Computed values

PET-OMat-S (machine-learned potential) run on NiTiZr2 (P4/mmm) finished: V/N = 18.2 Å³/atom
r2SCAN run on ScNaCs2H6 (110) (Fm-3m), 6.3 Å thick finished: IP = 4.86 eV
HSE06 run on half-Heusler TiPtGe (F-43m), Y substituting for Ti, 1 in 8 (remark: doubtful) finished: M_tot per cell = 0.250 μB, maximum local spin moment = 0.029 μB
PBEsol run on BaVNiAs2 (I-4m2) finished: B0 = 73 GPa
r2SCAN+SOC run on CuSr2O3 (Immm), Ag replacing Sr (AgSr), 1-in-10 replacement finished: density of states within about 0.4 eV of the Fermi energy = 0.100 states/eV per atom
MS-PBEl run on In3Ti2Hf3 (P63/mcm), neutral Hf-on-Ti antisite (HfTi), 32-atom supercell, referenced to the pure elements (remark: doubtful: it includes the strain energy of another functional's geometry) finished: ΔEf = 0.14 eV
HSE12 run on rh-In2O3, Pd replacing In (PdIn), 1-in-12 replacement finished: theoretical widest DOS gap near the Fermi level EF = 2.069 eV, theoretical energy separation between the highest filled and lowest empty states = 0.000 eV, M_tot per cell = 1 μB, maximum local spin moment = 0.783 μB; vs experiment: undoped In2O3 (corundum (α), R-3c): optical gap 3.7 eV
HSE06 run on Al5RhLa (P4/mmm), neutral La vacancy (VLa), 28-site supercell finished: density of states within about 0.4 eV of the Fermi energy = 0.294 states/eV per atom
r2SCAN run on ZnNb4Si (P4/mcc), neutral Nb vacancy (VNb), 24-site supercell finished: density of states within about 0.4 eV of the Fermi energy = 0.704 states/eV per atom
r2SCAN+rVV10 run on ZrTaMo2S8 (P-6m2), neutral Mo-on-S antisite (site 2 of 4), 36-atom cell, from the pure elements finished: ΔEf = 4.08 eV
LDA run on Cu7YO12 (Im-3), neutral Cu vacancy (VCu) (6-fold site), 40-site supercell finished: density of states within about 0.4 eV of the Fermi energy = 0.476 states/eV per atom
r2SCAN run on HfSrP2 (R3m) finished: density of states within about 0.4 eV of the Fermi energy = 0.127 states/eV per atom
HSE06 run on Au5Cu3 (Cmmm) finished: density of states within about 0.4 eV of the Fermi energy = 0.214 states/eV per atom
BEEF-vdW run on Ga4AuPt3Sr2 (C222), Si replacing Ga (SiGa) (site 2 of 3), 1-in-12 replacement finished: density of states within about 0.4 eV of the Fermi energy = 0.490 states/eV per atom
HSE06 run on Ru2TiSi, (110) surface slab, ~15 Å thick finished: theoretical bandgap = 0.00 eV
vdW-DF-cx run on Pd6Sn2Si (P-62m), (10-10) surface, 18.0 Å film finished: density of states within about 0.2 eV of the Fermi energy = 0.277 states/eV per atom
PBEsol run on GdBiO4 (P21/c), (001) surface, 7.7 Å film finished: maximum local spin moment = 6.844 μB
HSE06 run on TaZrC2, (010) surface slab, ~9 Å thick (remark: doubtful: this k-mesh is coarse for a metal) finished: WF = 3.46 eV
r2SCAN run on Al2Ta2Hf, (100) surface slab, slab thickness of about 11 Å, indexed in the ordered cell, Al atoms nearest the surface replaced with Mg finished: density of states within about 0.2 eV of the Fermi energy = 0.984 states/eV per atom
r2SCAN run on AgCuNiSn (R-3m), neutral Ni vacancy, 32-atom cell finished: avg. 1NN radial relaxation around the defect (+ outward, − inward) = -0.054 Å, maximum host-atom displacement = 0.136 Å
optPBE-vdW run on Co2MoTi3Si3 (010) (Amm2), 10.7 Å thick finished: density of states within about 0.2 eV of the Fermi energy = 0.817 states/eV per atom
r2SCAN run on Mn8Si (I4/mmm), neutral Si-on-Mn antisite (SiMn) (next to 11 Mn and 1 Si), 27-site supercell (remark: doubtful: two programs disagree under PBEsol) finished: density of states within about 0.4 eV of the Fermi energy = 0.709 states/eV per atom, M_tot per cell = 4.952 μB
HSE06 run on Ta2ZrSiC4 (11-20) (P3m1), 6.7 Å thick (remark: doubtful: this k-mesh is coarse for a metal) finished: electron affinity χ = 3.31 eV
r2SCAN run on Sc3RhNi2 (P4/mmm), (110) surface, 6.6 Å film finished: specific surface energy = 1.57 J m-2
HSEsol run on AlZn4Pd3La2 (P-4m2) finished: density of states within about 0.4 eV of the Fermi energy = 0.465 states/eV per atom
LDA run on YCaSeS (R3m), neutral Y interstitial (Y_i), 28-site supercell finished: density of states within about 0.4 eV of the Fermi energy = 0.352 states/eV per atom
MACE-MPA-0 (machine-learned potential) run on Li3PS4 (I-42m) finished: V/N = 19.7 Å³/atom
SevenNet-l3i5 (machine-learned potential) run on Pd2Ca2TeSeO12 (C2) finished: formation energy per atom = -1.23 eV per atom
SCAN+rVV10 run on Zn3SeTe2 (Pmm2), Bi replacing Te (BiTe) (site 2 of 3), 1-in-8 replacement (remark: doubtful: it includes the strain energy of another functional's geometry) finished: energy of substitution = 1.86 eV
r2SCAN run on Pd2Pt5Nb (I4/mmm), neutral Pt-on-Nb antisite (PtNb), 32-site supercell finished: avg. 1NN radial relaxation around the defect (+ outward, − inward) = 0.030 Å, maximum host-atom displacement = 0.044 Å
r2SCAN+rVV10 run on Rh2In9 (P21/c), Co substituting for Rh, 1 in 8 finished: density of states within about 0.4 eV of the Fermi energy = 0.314 states/eV per atom
PBEsol run on rutile TiO2 (P42/mnm) finished: V/N = 10.4 Å³/atom; vs experiment: volume 10.39 Å³/atom (300 K, diffraction)